Calculated properties

According to GGA-PBEsol, MoP (Fm-3m) has a cell volume per atom of 14.7 Å3/atom. Experiment gives MoP (P-6m2) a volume of 14.35 Å³/atom (diffraction).
According to r²SCAN, InAuSb2 (P3m1) has a cell volume per atom of 31.7 Å3/atom.
According to optB86b-vdW, WP (tungsten phosphide) (P6₃/mmc) (pressure: 2.5 GPa, input prototype: NiAs) has a cell volume per atom of 14.4 Å3/atom. As measured, WP (Pnma) at ambient pressure has a volume of 14.39 Å³/atom (diffraction).
According to SevenNet-l3i5 (machine-learned potential), Zn2HfZrO6 (Fm-3m) has a cell volume per atom of 13.9 Å3/atom.
According to MACE-MPA-0 (machine-learned potential), Hf₄ZrC₂N₃ (Imm2) (biaxially strained by -0.5% in the (001) plane) has a cell volume per atom of 12.0 Å3/atom.
According to GGA-PBEsol, Hf2ZrGeSi2N8 (C2) (+1% uniaxial strain along [010]) has a cell volume per atom of 11.9 Å3/atom.
According to rev-vdW-DF2, PbBrI (P3m1) (biaxially strained by +0.8% in the (0001) plane) has a cell volume per atom of 39.0 Å3/atom.
At the MEAM (force field) level, the Ni-Fe compound NiFe (Cm) (biaxially strained by -1% in the (001) plane) shows a cell volume per atom of 11.4 Å3/atom. Experiment gives unstrained NiFe (P4/mmm) a volume of 11.49 Å³/atom (diffraction).
According to PBE+D3(BJ), 1T-tantalum disulfide (-0.5% strain applied along the [11̄00] axis) has a cell volume per atom of 18.4 Å3/atom. When unstrained TaS2 (Fmm2) is measured, the volume is 35.06 Å³/atom (diffraction).
At the GGA-PBEsol level, TaVC2 (P-6m2) shows a cell volume per atom of 11.8 Å3/atom.
At the rev-vdW-DF2 level, ordered W₀.₅Mo₀.₅Se₀.₅Te₁.₅ (P3m1) shows a cell volume per atom of 24.1 Å3/atom.
At the PET-OMat-S (machine-learned potential) level, vanadium selenide (V₃Se₄) (C2/m) (biaxially strained by +1% in the (001) plane) shows a cell volume per atom of 18.3 Å3/atom. In the lab, unstrained V3Se4 (C2/m) shows a volume of 18.24 Å³/atom (diffraction).
According to MACE-MPA-0 (machine-learned potential), strontium silver silicide (SrAg₂Si₂) (I4/mmm) (pressurized to 4 GPa) has a cell volume per atom of 19.8 Å3/atom. Experiment gives SrAg2Si2 (I4/mmm) at ambient pressure a volume of 20.11 Å³/atom (diffraction).
According to GGA-PBEsol, ordered In₀.₇₅Ga₀.₂₅P (Cm) (-0.5% strain applied along the [001] axis) has a cell volume per atom of 23.9 Å3/atom.
At the GGA-PBEsol level, scandium lutetium indium oxide (ScLuIn₂O₆) (P3̄m1) (pressurized to 5 GPa) shows a cell volume per atom of 12.8 Å3/atom.
At the GGA-PBE level, Cd5Zn5S2Se8 (Cm) shows a cell volume per atom of 25.8 Å3/atom.
At the RPBE level, ordered Ta₀.₅Nb₀.₅N (P6̄) shows a cell volume per atom of 11.9 Å3/atom.
According to PET-OMAD-S (machine-learned potential), the Cu-Al compound CuAl₃ (P3̄m1) has a cell volume per atom of 14.7 Å3/atom.
According to rigid-ion Morse (force field), ordered BaZr₀.₅Ti₀.₅O₃ (P4/mmm) (biaxially strained by +1% in the (100) plane) has a cell volume per atom of 14.0 Å3/atom.
According to PET-OMAD-S (machine-learned potential), ordered Sn₁.₅Ge₀.₅C (I4̄m2) (-1% strain applied along the [110] axis) has a cell volume per atom of 19.4 Å3/atom.
According to DFT-LDA, Sc2ZnSi (P4/mmm) (at 6 GPa) has a cell volume per atom of 16.0 Å3/atom.
At the SCAN level, Sn2TeS (P4/mmm) shows a cell volume per atom of 28.4 Å3/atom.
According to CHGNet 0.3.0 (machine-learned potential), ordered Mg₀.₅Zn₀.₅O (P3m1) has a cell volume per atom of 9.9 Å3/atom.
According to r²SCAN, magnesium zinc oxide (Mg₅Zn₂O₇) (C2/m) (+3% strain applied along the [010] axis) has a cell volume per atom of 9.6 Å3/atom.
At the r²SCAN level, the Pd-Hf compound PdHf₂ (Fm3̄m) shows a cell volume per atom of 22.0 Å3/atom. As measured, PdHf2 (I4/mmm) has a volume of 19.48 Å³/atom (diffraction).
According to GGA-PBE, gold lead tin phosphide (Au₄PbSnP₄) (Amm2) (biaxially strained by -2.25% in the (001) plane) has a cell volume per atom of 20.7 Å3/atom.
According to MACE-MPA-0 (machine-learned potential), the Mn-Co-Pt-Pd compound MnCo₃Pt₂Pd₂ (Pmmm) has a cell volume per atom of 13.7 Å3/atom.
According to GGA-PBEsol, Mo₃RuCN₃ (P3m1) has a cell volume per atom of 9.9 Å3/atom.
According to GGA-PBE, SnGe₄Si (P3m1) has a cell volume per atom of 25.2 Å3/atom.
According to PET-MAD-S 1.6+D3(BJ) (machine-learned potential), ordered W₀.₂₅Mo₀.₇₅S₀.₇₅Se₁.₂₅ (P3m1) (biaxially strained by +1.5% in the (0001) plane) has a cell volume per atom of 20.0 Å3/atom.
According to PET-OMAD-S (machine-learned potential), lithium bismuth niobium oxide (Li₂BiNbO₆) (R3) has a cell volume per atom of 11.0 Å3/atom.
According to GGA-PBEsol, cobalt nickel silicide (CoNiSi₄) (R3̄m) (+2% strain applied along the [112̄0] axis) has a cell volume per atom of 12.8 Å3/atom.